Compound	Space group	System	Functional	Atomic volume [Å3/atom]	observed
Ga₂SiS	I4̄2d, no. 122	-	DFT (LDA)	20.8	-
AlCuSSe	I2₁2₁2₁, no. 24	-	WC	20.1	-
ordered Mg₀.₅Zn₁.₅Ni	P6/mmm, no. 191	-	HISS	14.3	-
Y₃Sb₂S	P3̄m1, no. 164	-	DFT-HSE06	26.6	-
Sc₂O₃ (scandium oxide)	R3̄, no. 148	-	DFT-PBEsol	12.2	Sc2O3 (Ia-3): volume = 11.89 Å³/atom (296 K, diffraction)
B₅PAs₃Sb	R3m, no. 160	-	DFT-r2SCAN	14.1	-
Ca-Rh-Sn compound CaRh₃Sn₂	P6mm, no. 183	-	DFT-PBEsol	19.6	-
ordered MgS₀.₅Te₀.₅	P3m1, no. 156	-2% uniaxial strain along [0001]	DFT (LDA)	26.5	-
SnSi₃Ge₂N₈	Pm, no. 6	-	PET-OMAD-S+D3(BJ) (machine-learned potential)	11.7	-
BiCuO₄ (bismuth copper oxide)	Cmmm, no. 65	+0.5% biaxial strain in the (001) plane	DFT-r2SCAN	11.7	-
ZrIr2Pd	P4/mmm	-	PET-OMat-S (machine-learned potential)	15.9	-
Ba2Sr2P2O	I4/mmm	-	MACE-MPA-0 (machine-learned potential)	28.7	-
YbMg₂Sb₂ (ytterbium magnesium antimonide)	P3̄m1, no. 164	-	DFT-PBEsol	27.1	volume = 28.24 Å³/atom (diffraction)
ScLaAl₂Si₂ (scandium lanthanum aluminum silicide)	P3̄m1, no. 164	-	LAK	20.7	-
Hf-Ti compound HfTi₂	P6̄m2, no. 187	-	DFT-PBEsol	18.1	-
Ti-Cd compound Ti₂Cd	I4/mmm, no. 139	-	BEEF-vdW	18.6	volume = 18.36 Å³/atom (diffraction)